Crystal  Symmetry  System  Theory  Result  measured
tetragonal Hf₃Ge₂  P4/mbm  vanadium-on-Ge substitution, on 1 of 12 sublattice sites  OFR2  DOS near EF (about ±0.4 eV) 0.660 states/eV per atom  -
AuAgIn  I4mm  Mg substituting for In, 20% Mg  optB88-vdW  DOS near EF (about ±0.4 eV) 0.289 states/eV per atom  -
tetragonal Al₃CuPt₂  P-4m2  -  r2SCAN+SOC  DOS near EF (about ±0.4 eV) 0.369 states/eV per atom  -
monoclinic WNb₄Ge₃  C2/c  neutral W vacancy, cell size N_atoms = 32  r2SCAN meta-GGA  DOS near EF (about ±0.4 eV) 0.565 states/eV per atom  -
rhombohedral AlPd₆  R-3  -  HSE06 hybrid DFT  DOS near EF (about ±0.4 eV) 0.603 states/eV per atom  -
trigonal AlCo₂Si₂  P-3m1  Li-on-Al substitution, x_Li = 25%  DFT (PBEsol)  DOS near EF (about ±0.4 eV) 0.468 states/eV per atom  -
tetragonal CoIr₈  I4/mmm  neutral Ir vacancy (next to 1 Co and 11 Ir), cell size N_atoms = 27  DFT (PBEsol)  DOS near EF (about ±0.4 eV) 1.101 states/eV per atom; spin polarisation of the electronic states near the Fermi level -1.36 %; total spin moment per cell 1.033 Bohr magnetons; largest atomic spin magnetic moment 0.936 Bohr magnetons  -
cubic AlPtFeHf  F-43m  -  r2SCAN+rVV10  DOS near EF (about ±0.4 eV) 0.507 states/eV per atom; spin polarisation of the electronic states near the Fermi level 15.69 %; largest atomic spin magnetic moment 1.364 Bohr magnetons  -
cubic ordered Hf₀.₂₅Zr₀.₇₅CoNiZn  P-43m  -  DFT (PBEsol)  DOS near EF (about ±0.4 eV) 0.727 states/eV per atom; highest Γ-point phonon frequency of the simulation cell 238.7 1/cm; mixing energy relative to ZrCoNiZn and HfCoNiZn in the F-43m structure 0.180 meV/atom  -
Mg3RhPt2  P-3m1  Zn substituting for Mg (next to 4 Pt and 4 Rh), 1 in 24  r2SCAN+SOC  DOS near EF (about ±0.4 eV) 0.234 states/eV per atom  -
hexagonal Sn₆Mn₆Lu  P6/mmm  -  DFT (PBEsol)  DOS near EF (about ±0.4 eV) 0.583 states/eV per atom; spin polarisation of the electronic states near the Fermi level -9.30 %; largest atomic spin magnetic moment 2.257 Bohr magnetons  ordered moment = 2.14 μB (for Mn, 2 K, neutron diffraction)
tetragonal cobalt distannide  I4/mcm  Nb-on-Sn substitution, x_Nb = 25%  LDA (VWN)  DOS near EF (about ±0.4 eV) 0.736 states/eV per atom  -